* orthorhombic NdNiO3: r2SCAN+U volume 11.2 Å³ per atom [experimental value: volume = 11.03 Å³/atom (diffraction)]
* Hg3CdIn2O4(BO3)2 (space group Pbam): r²SCAN volume 12.9 Å³ per atom